Calculated properties

lithium thiogallate (I-42d, #122) by PBEsol (remark: doubtful) → average volume per atom 20 Å³ per atom [expt.: LiGaS2 (Pna21): volume = 19.90 Å³/atom (diffraction)]
Ba3Cr2O8 (R-3m), +1.5% biaxial strain in the (10-10) plane by MS-PBEl → magnetic moment 0.2 μ_B/atom
NbW3Se6Te2 (P-6m2, #187) by r2SCAN+rVV10 → DOS within ~0.4 eV of EF 0.252 states/eV per atom
AgCr4MnSe8 (F-43m, #216) by HSE06 (remark: doubtful: it includes the strain energy of another functional's geometry) → E_form -0.8 eV atom⁻¹
MoPt2Se4Te2 (Cm) by rev-vdW-DF2 → average volume per atom 23 Å³ per atom
AsAt3 (R-3, #148) by vdW-DF2 → min. optical phonon freq. at Γ (imag. as negative) 25.33 cm^-1
RaMnTeO6 (P312, #149), pressurized to 4 GPa by HSE06 → theoretical bandgap energy 3.8 eV
Pb7Bi2 (P-31m, #162), (0001) biaxial strain, ε = -1.6% by HSE06 (remark: doubtful: the k-mesh, or the interpolation on it, may be too coarse) → DOS within ~0.2 eV of EF 0.575 states/eV per atom, E_strain 4.796 meV per atom, average of the two in-plane principal stresses (tension taken as positive) -1.309 GPa
brookite titanium dioxide, (001) biaxial strain, ε = +1.5% by GFN1-xTB (tight binding) → hole conductivity effective mass (directional harmonic mean) 3.138 m₀, E_strain 3.657 meV per atom, average of the two in-plane principal stresses (tension taken as positive) 3.977 GPa [expt.: unstrained TiO2 (anatase, I41/amd): hole mass = 0.8 m_e]
In2GaAlS4 (I-4, #82) by HSE06 → theoretical smallest valence-to-conduction band gap at the same k-point 2.538 eV
Co3PdPt2 (Amm2, #38), magnetic ordering: ferromagnetic by vdW-DF2 → DOS within ~0.4 eV of EF 1.093 states/eV per atom, spin polarization near the Fermi level -60.71 %, largest local magnetic moment (spin contribution) 1.846 μB
ZnPtAg3 (Cm) by HSE06 → theoretical bandgap energy 0.0 eV
C2H4S2 (Pna21, #33) by r2SCAN+D4 → theoretical smallest valence-to-conduction band gap at the same k-point 2.368 eV
Ag2ZnO4 (Fd-3m, #227) by r²SCAN → average volume per atom 12 Å³ per atom
MgAg2SnTe4 (Aem2, #39) by PET-MAD-S 1.6+D3(BJ) (machine-learned potential) → ΔE relative to the I-4 configuration 6.284 meV per atom
Rh6NiCu (C2/m) by r²SCAN → E_form 0.0 eV atom⁻¹